Computed values

compound  space group  system  functional  remark  result  measured
Hf2CN  R-3m  +1% biaxial strain in the (11-20) plane  revTPSS  -  density of states within about 0.2 eV of the Fermi level 0.226 states/eV per atom; mean Fermi velocity 8.980 10⁵ m/s  -
FeCoPd  #107  -  DFT-PBEsol  -  mean Fermi velocity 3.130 10⁵ m/s; spin polarisation near the Fermi level -62.87 %; largest spin moment on one atom 2.753 μB; Drude plasma energy (mean over directions) 5.642 eV; Drude plasma energy (in the basal plane) 6.005 eV; Drude plasma energy (along c) 4.835 eV  -
Rb2CO3  #193  -  DFT-PBEsol  -  electron effective mass 0.49 electron masses  -
Mn3GaN  #123  (001)-plane biaxial strain: +1.5%  MACE-MPA-0 (machine-learned potential)  not the ground state  volume 11.2 Å³ per atom  unstrained Mn3GaN (Pm-3m): volume = 11.85 Å³/atom (diffraction)
CuGaO2  #123  -  revTPSS  -  density of states within about 0.2 eV of the Fermi level 0.469 states/eV per atom; mean Fermi velocity 4.056 10⁵ m/s  -
Ba2AlTaO6  #123  -  DFT-PBE  doubtful  hole mass (harmonic mean over directions) 1.354 m_e  -
MoRu2Al  Fm-3m  -  PET-OMat-S (machine-learned potential)  -  volume 14.2 Å³ per atom  -
AlB2N3  #63  under 2 GPa pressure  HSE06@PBE  -  calculated band gap 4.22 eV  -
Au2Ge2Se5  #164  -  LDA (VWN)  doubtful  density of states within about 0.2 eV of the Fermi level 0.470 states/eV per atom  -
ScTaO4  Pnc2  -1.6% uniaxial strain along [001]  DFT-PBEsol  -  calculated band gap 3.60 eV  -
Sn6C5  #12  [010], [001] shear strain component = +6.75%  revPBE  -  density of states within about 0.4 eV of the Fermi level 0.288 states/eV per atom  -
Mg2AsI  #160  -  vdW-DF  -  hole mass (harmonic mean over directions) 0.356 m_e; shear modulus (Hill average) 7.66 GPa; Young's modulus (Hill average) 20.69 GPa; elastic constant C11 52.84 GPa; elastic constant C12 25.54 GPa  -
rock-salt ScN  Fm-3m  -  DFT-r2SCAN  -  Poisson's ratio (Hill average) 0.188; longitudinal speed of sound in a polycrystal 10.14 km/s; transverse speed of sound in a polycrystal 6.283 km/s; elastic Debye temperature 914.4 K  Debye temperature = 721 K
Ta2MoHg  #225  under 12 GPa pressure  DFT-PBEsol  -  volume 16.6 Å³ per atom  -
NaFeAs  #129  (001)-plane biaxial strain: +2.4%  MACE-MPA-0 (machine-learned potential)  -  energy relative to the unstrained cell 6.070 meV/atom; mean in-plane stress, positive in tension 2.320 GPa  -
ordered Si0.5Ge2.5N4  #82  (001)-plane biaxial strain: +1.5%  DFT-PBE  doubtful  hole mass (harmonic mean over directions) 1.496 m_e  -